Simulation summary

At the r²SCAN+rVV10 level, SnInSiN₃ [Cc] shows a formation energy of -0.36 eV per atom.
At the r2SCAN level, Ag3InGeO5 [P-1] shows a formation energy of -1.03 eV per atom.
According to r2SCAN, Cu₄CaO₃ [P-1] has a volume of 13.3 Å³ per atom.
At the derived from VASP (r²SCAN) and from the RPA on formation and cohesion (on r²SCAN's orbitals) level, CuKTe [P6₃/mmc] shows an excess of the RPA's formation energy over the functional's of -0.04 eV per atom.
According to HSE06, zinc gallium sulfide [P-3m1] has a calculated band gap of 0.70 eV.
At the r²SCAN+rVV10 level, Au₂SbO₃ [C2/m] shows a formation energy of -0.83 eV per atom.
At the r2SCAN level, the (132) face of Zn₃Hf [Cmcm] shows a work function of 4.52 eV.
At the B3LYP level, Ti₇Ca₈SiO₂₄ [P-1] shows a volume of 11.1 Å³ per atom.
At the r2SCAN level, the (10-11) face of AlZnAu₄Sc₂ [P-3m1] shows a work function of 3.47 eV.
According to AMSET (on r²SCAN's bands), AlGa₆As₇ [R3m] has a mobility of electrons in the cell of 6273.9 cm²/(V s) and a mobility of holes in the cell of 317.0 cm²/(V s).
According to r2SCAN, Fe₈Ta₂ZrSc [P3m1] has a density of 9.27 g/cm³, a cohesive energy of 5.37 eV/atom and a states at Fermi level of 0.587 per eV per atom.
According to r2SCAN, RuGdBa₂O₅N [I4mm] has a density of 6.89 g/cm³, an energy above competing phases of 170 meV/atom and a cohesive energy of 5.61 eV/atom.
At the r2SCAN level, Mn5PdPt4 [P4/m] shows a density of 13.13 g/cm³, an energy above competing phases of 4 meV/atom, a cohesive energy of 5.02 eV/atom and a states at Fermi level of 0.09 per eV per atom.
At the r2SCAN level, Ti₄C [Cmmm] shows a formation energy of -0.36 eV per atom.
According to r2SCAN, Co₂Sr₂N₃ [Pmmm] has a volume of 15.0 Å³ per atom.
At the r²SCAN+U level, TcMo₄O₁₄ [P3m1] shows a largest atomic moment of 1.00 μB, a magnetisation of 0.00 T, a size of the spin polarisation at Fermi level of 0.00 % and a lead of parallel spins over the best other order of -121 meV per magnetic atom.
At the r²SCAN+U level, perovskite potassium vanadium trifluoride shows a volume of 14.2 Å³ per atom. As measured, it has a volume of 14.10 Å³/atom (diffraction).
At the r2SCAN level, La₃SrSbSe₄ [Pnma] shows a volume of 32.5 Å³ per atom.
At the r²SCAN+rVV10 level, Cd₁₇Br₃₂ [R-3] shows a bulk modulus of 24 GPa.
According to r2SCAN, MgSi₃ [P-3] has a magnetic moment of 0.00 μB per atom.
According to r2SCAN, VTi₂N₃ [Immm] has a magnetic moment of 0.00 μB per atom.
At the PBEsol level, PdCoSr₂As₂ [P-6m2] shows a largest atomic moment of 1.08 μB, a magnetisation of 0.00 T, a size of the spin polarisation at Fermi level of 0.00 % and a lead of parallel spins over the best other order of -4 meV per magnetic atom.
At the PBEsol+DMFT at 600 K with a fixed double counting level, TiFeLaSrSiN₃ [P4/nmm] (double counting: fixed, bands: pbesol, kelvin: 600) shows a magnetic ions' share of the states at the poorer edge of the gap by DMFT, taken as 0 if there is no gap or a wide band sets it of 0.00 %.
At the r2SCAN level, CuSm₂BaO₅ [P4/mbm] shows a bulk modulus of 140 GPa.
According to r²SCAN+rVV10, SnTi₂O₆ [P2₁/c] has a volume of 10.8 Å³ per atom.
At the r2SCAN level, NaCa6Mn7Te14 [P-3] shows a bulk modulus of 45 GPa.
At the HSE06 level, ordered Cs₀.₅Rb₀.₅Au [I4₁/acd] shows a calculated least direct gap of 1.07 eV and a calculated band gap with spin-orbit coupling of 0.97 eV.
At the r²SCAN+rVV10 level, MnLaSbTe [Pmmn] shows a formation energy of -1.10 eV per atom.
According to r2SCAN, HfMnN₂ [P6₃mc] has a magnetic moment of 0.00 μB per atom.
At the r²SCAN+rVV10 level, the (111) surface of Ba2HgIrO6 [Fm-3m] (remark: perhaps lowered by a distortion) shows a surface energy of 0.92 J/m².
At the r2SCAN level, FeMnB [Cmcm] shows a volume of 9.8 Å³ per atom.
According to r2SCAN, the (110) face of Co₉NaSi₄ [I4/mcm] has a work function of 4.05 eV.